First-principles data

Within r²SCAN, NbAl [P4/mmm] is found to have a volume per atom of 17 Å3/atom.
the lithium tungsten oxide Li2W2O7 [P-1] (+1% biaxial strain in the (001) plane) was studied in PET-OMat-S (machine-learned potential), where its volume per atom equals 13 Å3/atom. Experimentally, unstrained Li2W2O7 (P-1) has a volume of 12.26 Å³/atom (diffraction).
Within GGA-PBEsol, antifluorite SnK2Cl6 is found to have a volume per atom of 27 Å3/atom. In experiments on it, the volume is 27.45 Å³/atom (diffraction).
Within r²SCAN, the cadmium silicide Cd7Si [P4/mmm] is found to have a volume per atom of 21 Å3/atom.
the tantalum vanadium phosphide TaVP2 [C2] (+1% biaxial strain in the (001) plane) was studied in PET-OMAD-S (machine-learned potential), where its volume per atom equals 15 Å3/atom.
Within rigid-ion Morse (force field), the magnesium titanium tin oxide Mg2TiSnO6 [R3] is found to have a volume per atom of 11 Å3/atom.
Within MACE-MPA-0 (machine-learned potential), the indium gallium oxide InGaO3 [Pnma] is found to have a volume per atom of 11 Å3/atom. Experiment gives InGaO3 (P63/mmc) a volume of 11.42 Å³/atom (diffraction).
the cesium strontium bromide CsSrBr3 [P1] was studied in PET-OMat-S (machine-learned potential), where its volume per atom equals 44 Å3/atom.
intermetallic AgIn3 [I4/mmm] (+1% biaxial strain in the (001) plane) was studied in DFT-LDA, where its volume per atom equals 22 Å3/atom.
PbFe2SnO6 [P4/mmm] was studied in PET-OMat-S (machine-learned potential), where its volume per atom equals 12 Å3/atom.
Within rev-vdW-DF2, Sn2Ge2SSe3 [Pm] (-3% biaxial strain in the (001) plane) is found to have a volume per atom of 24 Å3/atom.
Within PET-MAD-S 1.6 (machine-learned potential), InAgAsCl [P3m1] (+2% biaxial strain in the (0001) plane) is found to have a volume per atom of 29 Å3/atom.
W3NbS7Se [P3m1] (+1% uniaxial strain along [1-100]) was studied in PBE+D3(BJ), where its volume per atom equals 18 Å3/atom.
Within PET-MAD-S 1.6 (machine-learned potential), GeZrO4 [P-4m2] (at 4 GPa) is found to have a volume per atom of 10 Å3/atom. Experiment gives GeZrO4 (I41/a) at ambient pressure a volume of 10.41 Å³/atom (diffraction).
Within rev-vdW-DF2, Zn2GeSe3 [P3m1] is found to have a volume per atom of 26 Å3/atom.
trigonal GeSb4Te7 (+1.2% biaxial strain in the (0001) plane) was studied in rev-vdW-DF2, where its volume per atom equals 32 Å3/atom.
Within r²SCAN, the lead zirconium tantalum oxide Pb2ZrTaO6 [P4/mmm] (-0.75% biaxial strain in the (001) plane) is found to have a volume per atom of 14 Å3/atom.
the niobium titanium sulfide NbTi2S6 [P-3m1] (at 3 GPa) was studied in r2SCAN+rVV10, where its volume per atom equals 18 Å3/atom.
the sodium lithium nickel oxide NaLiNi2O4 [C2/m] (+1% biaxial strain in the (001) plane) was studied in PET-OMat-S (machine-learned potential), where its volume per atom equals 10 Å3/atom.
Within optB88-vdW, Sn6S5Se [Amm2] (at 1 GPa) is found to have a volume per atom of 25 Å3/atom.
Within GFN1-xTB (tight binding), SiGe [Cm] is found to have a volume per atom of 23 Å3/atom.
Within PW91, BiAlO3 [R3m] (+1.5% uniaxial strain along [11-20]) is found to have a volume per atom of 12 Å3/atom.
the strontium lead tin oxide SrPbSn2O6 [Amm2] (-1.5% uniaxial strain along [010]) was studied in MACE-MPA-0 (machine-learned potential), where its volume per atom equals 14 Å3/atom.
Within GGA-PBEsol, anatase TiO2 [I41/amd] (at 8 GPa) is found to have a volume per atom of 11 Å3/atom. Experimentally, TiO2 (I41/amd) at ambient pressure has a volume of 11.17 Å³/atom (diffraction).
Within PET-OMAD-S (machine-learned potential), Al2AsP [P-4m2] is found to have a volume per atom of 22 Å3/atom.
Within PET-MAD-S 1.6 (machine-learned potential), the cesium potassium tungsten fluoride CsKWF6 [P42/mmc] is found to have a volume per atom of 18 Å3/atom.
Ga4PAsSb2 [Cm] (-0.8% biaxial strain in the (001) plane) was studied in SevenNet-0 (machine-learned potential), where its volume per atom equals 25 Å3/atom.
Within GGA-PBE, Cd8S2Se3Te3 [Pmm2] is found to have a volume per atom of 27 Å3/atom.
Ag [R-3m] was studied in GGA-PBE, where its volume per atom equals 18 Å3/atom. Experimentally, Ag (Fm-3m) has a volume of 17.05 Å³/atom (293 K, diffraction).
the strontium magnesium nitride SrMg2N2 [P-3m1] was studied in GGA-PBE, where its volume per atom equals 15 Å3/atom.
Zn2Mg2S3Se [P3m1] was studied in MACE-MPA-0 (machine-learned potential), where its volume per atom equals 23 Å3/atom.
Mn2SeTe [R3m] (spins alternating (0001) planes) was studied in GGA-PBEsol, where its volume per atom equals 26 Å3/atom.